First-principles data

When SnS (P213) is calculated with r2SCAN+rVV10, the shear modulus is 8 GPa and the Young's modulus is 22 GPa. As measured, SnS (Pnma) has a shear modulus of 23.1 GPa (at room temperature, from the speeds of sound, on a sintered polycrystal) and a Young's modulus of 39.6 GPa (ultrasonic pulse echo).
We ran DFT (r2SCAN) on ordered Cs1.5Na0.5ReN3 (#9) and found that its shear modulus is 12 GPa and its Young's modulus is 30 GPa.